Simulation summary

[r²SCAN+SOC] Ta3Ru4Cu [Pmmm], +1.5% uniaxial strain along [001]: electronic density of states near the Fermi level (within about 0.2 eV) = 0.297 states/eV per atom, strain energy = 2.649 meV per atom, longitudinal stress in uniaxial tension (+) or compression (−) = 3.836 GPa
[PBEsol] RbYSTe [R3m]: conduction-band effective mass = 0.50 m_e
[LDA] CaPd2PSi [I4mm], on the lattice of CaPd2PAs: electronic density of states near the Fermi level (within about 0.2 eV) = 0.466 states/eV per atom
[r2SCAN] ZrCuAg [I4mm], on the lattice of ZrPdAg: electronic density of states near the Fermi level (within about 0.2 eV) = 0.520 states/eV per atom, average v_F = 2.270 10⁵ m/s, isotropically averaged Drude plasma energy = 1.838 eV, product of resistivity and electron mean free path, averaged over directions = 39.12 10⁻¹⁶ Ω m², product of resistivity and electron mean free path in the ab plane = 29.94 10⁻¹⁶ Ω m², ρλ figure of merit for c-axis transport = 101.0 10⁻¹⁶ Ω m²
[r²SCAN+rVV10] In2TiH6 [C2/m] (remark: without LO-TO splitting): highest Γ-point phonon frequency = 1556 cm⁻¹
[r2SCAN] Ir2NiSi6 [P-3m1]: electronic density of states near the Fermi level (within about 0.2 eV) = 0.222 states/eV per atom
[LDA] RbMgSb [P4/nmm], at 0.5 GPa: average volume per atom = 31.3 Å^3/atom
[SG4] Mg3CdSe4 [P-4m2] (remark: without LO-TO splitting): highest Γ-point phonon frequency = 318 cm⁻¹
[PBEsol] Ba2SSe [P4/mmm], on the lattice of Sr2SSe: lowest q = 0 optical phonon frequency ν_opt (minus sign if imaginary) = 35.32 cm⁻¹, direction-averaged optical dielectric constant = 6.035, mean long-wavelength refractive index = 2.457, refractive index difference n_e − n_o = -0.005
[PET-OMat-S (machine-learned potential)] AlZr3 [P-6m2]: average volume per atom = 21.9 Å^3/atom [observed: AlZr3 (Pm-3m): volume = 21.18 Å³/atom (diffraction)]
[HSE06] Sc2NiAl [P4/mmm], on the lattice of Sc2NiIn (remark: without LO-TO splitting): highest Γ-point phonon frequency = 228 cm⁻¹
[PBEsol] Al2CrN3 [C2/m], on the lattice of Sc2CrN3: calculated bandgap = 0.39 eV